Computed values

Ba3Cl3P in No. 221 | r2SCAN+rVV10 | V/N: 36.8 A^3/atom
titanium ruthenium oxide TiRu3O8 in No. 14 | r²SCAN | V/N: 10.6 A^3/atom
tin germanide SnGe in No. 216 | r2SCAN+rVV10 | V/N: 28.4 A^3/atom
niobium disulfide (NbS2) in No. 12 | r2SCAN+rVV10 | V/N: 19.5 A^3/atom
Ni5O6 in No. 166 | r²SCAN | V/N: 9.1 A^3/atom
sodium cadmium fluoride Na2CdF4 in No. 227 | r²SCAN | V/N: 14.5 A^3/atom
CoSn6IrF6 in R-3 | r2SCAN+rVV10 | V/N: 17.9 A^3/atom
yttrium bismuth telluride YBiTe in No. 129 | r2SCAN+rVV10 | V/N: 29.6 A^3/atom
beryllium platinum sulfide BePt4S5 in No. 84 | r²SCAN | V/N: 18.1 A^3/atom
calcium rhodium vanadium oxide Ca2RhVO6 in No. 14 | r2SCAN+U | V/N: 10.9 A^3/atom
BaSr5O6 in C2/m | r²SCAN | V/N: 17.9 A^3/atom
Al3NbO20Ta2Ti4 in No. 12 | r²SCAN | V/N: 11.8 A^3/atom
GaNi3SeTe in No. 186 | r²SCAN | V/N: 17.6 A^3/atom
palladium gallium iodide Pd5GaI2 in No. 139 | r²SCAN | V/N: 21.4 A^3/atom
LaO2SmTe in No. 107 | HSE | V/N: 21.3 A^3/atom
ClCu2S in No. 164 | r²SCAN | V/N: 18.6 A^3/atom
Li4Nd3Ge4 in Immm | r²SCAN | V/N: 20.3 A^3/atom; vs experimental value: volume 19.98 Å³/atom (200 K, diffraction)
Mg4SSe3 in No. 215 | r²SCAN | V/N: 25.4 A^3/atom
Ag2HgSiTe4 in No. 7 | r²SCAN | V/N: 31.6 A^3/atom
AgAuSb2Te2 in No. 9 | r2SCAN+rVV10 | V/N: 27.7 A^3/atom
CaGdO7TaTi in No. 74 | r²SCAN | V/N: 12.4 A^3/atom
Br12CsGe4H12N3 in No. 146 | r2SCAN+rVV10 | V/N: 21.3 A^3/atom
La2W3O12 in Ia-3d | r2SCAN0 | V/N: 21.8 A^3/atom
tungsten iron boride W4Fe5B6 in No. 127 | r²SCAN | V/N: 10.0 A^3/atom
TaSb2 in C2/m | r2SCAN+rVV10 | V/N: 22.5 A^3/atom
holmium osmium oxide Ho3OsO7 in No. 20 | r²SCAN | V/N: 12.8 A^3/atom
intermetallic ScCuAl4 in No. 139 | r²SCAN | V/N: 15.7 A^3/atom
cobalt iridium silicide CoIrSi4 in No. 141 | GGA-PBEsol | V/N: 13.8 A^3/atom
intermetallic MgRhBi in No. 216 | r2SCAN+rVV10 | V/N: 21.1 A^3/atom
YGeSbTe4 in Cm | r²SCAN | V/N: 34.8 A^3/atom
TiIr2Be in Fm-3m | r²SCAN | V/N: 13.0 A^3/atom
iron titanium tantalum oxide FeTi6TaO16 in No. 12 | r2SCAN+U | V/N: 10.6 A^3/atom